First-principles data

When Au2ZnAl2(1 0 0) in Pmmn is calculated with DFT (r2SCAN), the specific surface energy is 1.1 J m-2.

We ran an optimally tuned hybrid (PBE-based) on CuAlGeTe4 in I-4 and found that its tuned short-range Hartree–Fock exchange fraction is 29.8 % and its mean-square spread of the Wannier orbital chosen for optimal tuning is 3.17 Å².

We ran DFT (r2SCAN) on Tm5Rh4Ge10(3 1 0) in P4/mbm and found that its specific surface energy is 1.4 J m-2.

We ran AMSET without the carriers' screening of phonons (r2SCAN's bands fitted to HSE06's, with spin-orbit coupling) on LiMg2InTe4 in I-42m and found that its μh (AMSET, 600 K) is 13 cm² V⁻¹ s⁻¹, its p-type PF_max (AMSET, 600 K) is 9.6 μW/(cm K²), its p-type Seebeck coefficient S (10¹⁹ cm⁻³, 600 K, AMSET) is 417 uV/K, its peak p-type ZT at 600 K with an assumed lattice thermal conductivity is 0.42, its AMSET-calculated p-type mobility at 600 K along the axis with the second-highest mobility is 12 cm² V⁻¹ s⁻¹ and its intrinsic hole–polar-phonon scattering rate at 600 K is 162.8 per ps.

When NbW5 in Cmmm is calculated with rev-vdW-DF2, the V/N is 16 A^3/atom.

We ran DD-RSH-CAM with spin-orbit coupling on Sr2GeSe4 in Ama2 and found that its theoretical band gap Eg is 3.2 eV. Measurements on it find a band gap of 2.0 eV (optical).

We ran AMSET without the carriers' screening of phonons (r2SCAN's bands fitted to HSE06's, with spin-orbit coupling) on aluminum tantalate (AlTaO4) in C2/m and found that its ratio of POP to total scattering rate for holes in the pristine crystal at T = 600 K is 97 %, its p-type power factor anisotropy at 600 K (AMSET, best-axis peak over worst-axis value at the same doping) is 2.1, its maximum p-type power factor along the best axis at 600 K from AMSET is 3.7 μW/(cm K²), its hole conductivity σp from AMSET (10¹⁹ holes/cm³, 600 K) is 1 S/cm and its AMSET-calculated mobility at 600 K for a hole concentration of 10¹⁹ cm⁻³ is 1 cm² V⁻¹ s⁻¹.

When SrCaCu(PO4)2(0 1 -1) in P-1 is calculated with r2SCAN+U, the specific surface energy is 0.6 J m-2.

We ran G0W0@r2SCAN on Nb2Ru6B in Fm-3m and found that its G0W0 electron lifetime at 2 eV is 11.6 fs, its G0W0 electron inelastic scattering length at 2 eV is 3.2 nm, its G0W0 electron inelastic scattering length at 5 eV is 1.0 nm, its τh at 2 eV (G₀W₀) is 5.6 fs and its G0W0 hole inelastic mean free path at 2 eV is 1.8 nm.

We ran DFT (r2SCAN) on gamma''-NbNi3 in I4/mmm and found that its V/N is 12 A^3/atom. In experiments on it, the volume is 12.14 Å³/atom (diffraction).

When InBrF2 in C2/m is calculated with HSE06+D3, the V/N is 21 A^3/atom.

When Rh5Pt2(1 1 2) in C2/m is calculated with DFT (r2SCAN), the specific surface energy is 2.1 J m-2.

We ran anisotropic Eliashberg theory in r2SCAN on CdSc8S4 in I4/m and found that its superconducting transition temperature from anisotropic Eliashberg theory in r2SCAN, including any correction for spin-orbit coupling is 0.4 K.

When MnCo5Ga6 in P4/mmm is calculated with DFT (r2SCAN), the V/N is 12 A^3/atom.

We ran r2SCAN+rVV10 on YBiTe(0 0 1) in P4/nmm and found that its workfunction is 5.4 eV.

We ran DFT (r2SCAN) on MnOs(2 1 1) in Pm-3m and found that its specific surface energy is 3.0 J m-2.

When Nb3GaC in Cmcm is calculated with DFT (r2SCAN), the bulk modulus B is 209 GPa.

We ran DFT (r2SCAN) on Zr2NbSi2(1 0 0) in P4/mbm and found that its specific surface energy is 2.4 J m-2.

We ran r2SCAN+rVV10 on Mg2ZnS3 in Cc and found that its largest eigenvalue of κ_lat (r2SCAN, phonon BTE, T = 300 K) is 13.95 W/m·K.

We ran DFT (r2SCAN) on BaNd2ZnO5(2 1 3) in I4/mcm and found that its specific surface energy is 1.2 J m-2.

We ran DFT (r2SCAN) on Ti4CuGa3Ge2 in P2/m (spin-orbit: if heavy) and found that its phonon-limited resistivity along the most conductive direction at room temperature is 30.00 micro-ohm cm, its maximum-to-minimum directional resistivity ratio is 1.72, its Ziman resistivity ρe-ph at T = 77 K (r²SCAN plus SOC correction, if any) is 5.36 micro-ohm cm, its (1/ρ)(dρ/dT) of the phonon-limited resistivity at room temperature in r2SCAN with any SOC correction is 0.372 % per K, its Drude relaxation time at room temperature (r2SCAN, with any spin-orbit correction) is 10.6 fs and its unscreened free-carrier plasma energy (r2SCAN meta-GGA, any SOC correction included) is 3.45 eV.

When gamma-Cu3SbS3 is calculated with r2SCAN+rVV10, the mass per unit volume is 5.20 g/cm^3, the energy relative to competing phases is 43 meV per atom and the cohesive energy (E_coh) is 3.76 eV atom⁻¹. In experiments on Cu3SbS3 (skinnerite, P21/c), the density is 5.1 g/cm³ (calculated from X-ray cell).

When Zn2OS in I-42d is calculated with hybrid DFT (HSE06), the frequency of the highest optical mode at Γ calculated with the HSE06 hybrid functional, neglecting LO–TO splitting is 474 1/cm, the maximum IR mode intensity calculated with HSE06 is 693 km/mol per formula unit, the summed intensity of all IR-active modes per unit volume with the HSE06 hybrid functional is 29.66 km/mol per Å³, the relative contribution of the most intense peak to the total infrared intensity at the HSE06 level is 38 % and the ν (strongest IR line, HSE06) is 287 1/cm.

We ran r2SCAN+rVV10 on SrBi2O6 in P-31m and found that its κL along a at room temperature (BTE, r2SCAN) is 7.62 W/m·K, its κ_lat,b (300 K, BTE, r2SCAN) is 7.62 W/m·K, its lattice thermal conductivity along the c axis at room temperature (BTE, r2SCAN) is 4.16 W/m·K, its cutoff MFP giving half of the total lattice thermal conductivity at room temperature by the BTE with the r2SCAN meta-GGA is 39.0 nm, its r2SCAN-BTE orientationally averaged lattice thermal conductivity at room temperature in the isotopically pure limit is 6.47 W/m·K and its four-phonon contribution to the total scattering rate of heat-carrying phonons at room temperature (BTE, r2SCAN) is 4.6 %.